Computed values

Within r2SCAN+U, FeF2 in I41/amd is found to have a maximum local magnetic moment of 3.43 Bohr magnetons and a volume magnetization μ0M of 0.00 T. In the lab, FeF2 (P42/mnm) shows an ordered moment of 4.05 μB (for Fe, at a low temperature). In the lab, FeF2 (amorphous) shows a saturation moment per atom of 1.3 μB (film, approximate; saturated at high field, below 21 K, magnetization).

IrCsS2 in P63/mmc was studied in DFT (r2SCAN), where its magnetic moment per atom equals 0.00 μ_B/atom.